## Cd₂MgS₃ [Cmc2₁]
r²SCAN+rVV10 results
V/N: 24.1 Å³/atom

## AlSbTeZn [R3m]
r²SCAN+rVV10 results
V/N: 28.7 Å³/atom

## SSb₂ [Pmmn]
optB86b-vdW results
V/N: 31.5 Å³/atom

## InNaTe₂ [I4̄2d]
DFT-r2SCAN results
V/N: 38.4 Å³/atom
experimental value: InNaTe2 (I4/mcm): volume 31.53 Å³/atom (diffraction)

## S₆ScTa₂ [C2/m]
r²SCAN+rVV10 results
V/N: 20.7 Å³/atom

## InGaSnO5 [Pnma]
DFT-r2SCAN results
V/N: 13.0 Å³/atom

## SnYZr [P4/nmm]
DFT-PBEsol results
V/N: 25.3 Å³/atom

## K2Ti2O5 [C2/m]
r²SCAN+rVV10 results
V/N: 15.3 Å³/atom